Simulation summary

TiCl4 in P2_1/c by rVV10 => volume 28.3 Å³/atom; vs experiment: volume = 29.62 Å³/atom (150 K, diffraction)
half-Heusler ZrCoSb by LDA => volume 17.8 Å³/atom
Cs2HgSn3S8 in P212121 by r2SCAN+D3 => volume 30.4 Å³/atom; vs experiment: volume = 30.25 Å³/atom (293 K, diffraction)
cubic SiP2O7 in Pa-3 by PBEsol => volume 11.4 Å³/atom; vs experiment: SiP2O7 (P21/c): volume = 10.88 Å³/atom (diffraction)